{"formula": "Pb2O3 (lead sesquioxide)", "sg": "P21/c, No. 14", "xc": "r2SCAN+rVV10", "average volume per atom [Å3/atom]": 15.3, "measured": "volume 15.28 Å³/atom (diffraction)"}
{"formula": "Zr7InN8", "sg": "Fm-3m, No. 225", "xc": "r²SCAN", "average volume per atom [Å3/atom]": 12.2}
{"formula": "TiPt6Ga", "sg": "P4/mmm", "xc": "r²SCAN", "average volume per atom [Å3/atom]": 15.0}
{"formula": "TaK3Se4", "sg": "I-43m, No. 217", "xc": "r2SCAN+rVV10", "average volume per atom [Å3/atom]": 31.4}
{"formula": "Ti2Be2Ga", "sg": "P4/mbm", "xc": "r²SCAN", "average volume per atom [Å3/atom]": 12.9}
{"formula": "Ga3Rh2Li3", "sg": "R3m, No. 160", "xc": "r²SCAN", "average volume per atom [Å3/atom]": 13.4}
{"formula": "AlPdLi2", "sg": "F-43m, No. 216", "xc": "r²SCAN", "average volume per atom [Å3/atom]": 13.9, "measured": "volume 13.72 Å³/atom (diffraction)"}
{"formula": "Lu2Be2GeO7", "sg": "P-421m", "xc": "r²SCAN", "average volume per atom [Å3/atom]": 10.5}
{"formula": "NiAs-type NiTe", "sg": "P63/mmc", "xc": "r²SCAN", "average volume per atom [Å3/atom]": 18.6, "measured": "volume 18.15 Å³/atom (diffraction)"}
{"formula": "Sr2Cu(BO3)2", "sg": "P21/c", "xc": "r²SCAN", "average volume per atom [Å3/atom]": 12.3, "measured": "volume 12.26 Å³/atom (diffraction)"}
{"formula": "InNaTe2", "sg": "Ibam, No. 72", "xc": "HSE06", "average volume per atom [Å3/atom]": 32.1, "measured": "InNaTe2 (I4/mcm): volume 31.53 Å³/atom (diffraction)"}
{"formula": "beta-WB", "sg": "Cmcm", "xc": "r²SCAN", "average volume per atom [Å3/atom]": 10.3, "measured": "WB (I41/amd): volume 10.27 Å³/atom (diffraction)"}
{"formula": "L11 CuNi", "sg": "R-3m, No. 166", "xc": "r²SCAN", "average volume per atom [Å3/atom]": 10.8}
{"formula": "Tl6WO12", "sg": "R-3", "xc": "r2SCAN+rVV10", "average volume per atom [Å3/atom]": 13.5}
{"formula": "GaCa2GeN", "sg": "P21/m, No. 11", "xc": "r²SCAN", "average volume per atom [Å3/atom]": 20.1}
{"formula": "InGd3O6", "sg": "Ia-3, No. 206", "xc": "r²SCAN", "average volume per atom [Å3/atom]": 15.1}